Q: What does PET-MAD-S 1.6 (machine-learned potential) give for tetragonal SrRu2SiP [I4mm]?
A: The lowest optical phonon at the zone centre (negative if imaginary) is 114.1 cm⁻¹.

Task: estimate the r2SCAN result for the Ta_Zr defect in rhombohedral BaZrO3 [R-3c] (1 out of 6) (remark: doubtful).
Answer: net spin moment of the cell 0.256 μB and largest spin moment on one atom 0.067 μB

Q: What does r2SCAN give for the Vac_O^{0} defect (6-fold site) in a sheet of H2Cd2O3 (cell size N_atoms = 28)?
A: The ionization energy is 2.16 eV.

Q: What does SevenNet-l3i5+D3(BJ) (machine-learned potential) give for triclinic In3Ga2AsNSb3 [P1]?
A: The formation energy is 0.00 eV per atom.

Q: What does HSE06 give for the Vac_Se^{0} defect (site 2 of 5) in monoclinic K2Y4Cu4Se9 [C2/m] (pure-element reservoirs, 38-atom supercell) (remark: doubtful: it includes the strain energy of another functional's geometry)?
A: The formation energy is 3.65 eV.

Q: What does r2SCAN give for the monoclinic ordered Si0.5Ge0.5(010) surface [Cm] (slab thickness 3.9 Å, H-passivated)?
A: The ionization energy is 5.14 eV.

Q: What does r2SCAN give for the O_i^{0} defect in monoclinic Ga5AlAs5Sb [Pm] (cell size N_atoms = 24)?
A: The largest shift of a host atom is 0.528 Å.

Task: estimate the r2SCAN result for the Li_Zn defect (site 1 of 4) in orthorhombic Zn6SeTe5 [Pmm2] (1 out of 12).
Answer: substitution energy -0.06 eV

Q: What does r2SCAN give for hexagonal Rh3Cu [P-6m2]?
A: The lattice constant a is 2.675 Å and the lattice constant c is 8.609 Å.

Task: estimate the TASK result for tetragonal Cs2SCl4Br2 [I4/mmm].
Answer: electron effective mass 1.07 electron masses

Q: What does r2SCAN+D3(BJ)+SOC give for the Se_S defect (site 3 of 4) in monoclinic PtSTe [Pm] (1 out of 16)?
A: The density of states within about 0.4 eV of the Fermi level is 0.325 states/eV per atom.

Q: What does BEEF-vdW give for the Vac_Ru^{0} defect (site 3 of 7) in monoclinic Ti3Ta2Nb2Ru7 [Pm] (cell size N_atoms = 28)?
A: The density of states within about 0.4 eV of the Fermi level is 0.701 states/eV per atom.

Q: What does MS-B86bl give for the Rb_i^{0} defect in cubic Rb2PdH6 [Fm-3m] (cell size N_atoms = 36)?
A: The calculated widest gap near the Fermi level is 3.793 eV and the calculated gap between filled and empty levels is 0.000 eV.

Q: What does PBEsol give for a rubidium-on-potassium substitution in Hf1 K2 O6 Ta1 [Fm-3m] (1 out of 8)?
A: The density of states within about 0.4 eV of the Fermi level is 0.500 states/eV per atom.

Q: What does r2SCAN+SOC give for Al substituting for Ge in SrAuCuGe2 [I-4m2] (1 in 10)?
A: The density of states within about 0.4 eV of the Fermi level is 0.328 states/eV per atom.

Q: What does HSE06 give for a two-dimensional structure of trigonal SnB2O3F2 [P31m] (2L)?
A: The calculated band gap is 0.16 eV.
As measured, bulk SnB2O3F2 (P31m) has a band gap of 5.1 eV (powder, UV-vis reflectance).